First-principles data

formula, space group, experimental value, functional, volume per atom [Å³ per atom]
TiMgLaN3, I4mm, -, DFT (r2SCAN), 13
PdFeBi2O6, Pc, -, r²SCAN+U+rVV10, 13
MgB4ON4, P3m1, -, DFT (r2SCAN), 7
AlOs3Tc4, Pmma, -, DFT (r2SCAN), 14
BeH5B, I212121, -, DFT (r2SCAN), 9
CoNiNa2O4, P2/c, -, DFT (r2SCAN), 10
In2Zn3N4, I4/mmm, -, DFT (r2SCAN), 14
V2TiS7, P-1, -, r²SCAN+rVV10, 18
VTe2, P-1, VTe2 (C2/m): volume = 24.47 Å³/atom (diffraction), r²SCAN+rVV10, 26
Os2HfSi, Fm-3m, -, DFT (r2SCAN), 15
YGaMoO6, P21/c, -, DFT (r2SCAN), 15
BeSr2Ba2O5, P-1, -, DFT (r2SCAN), 16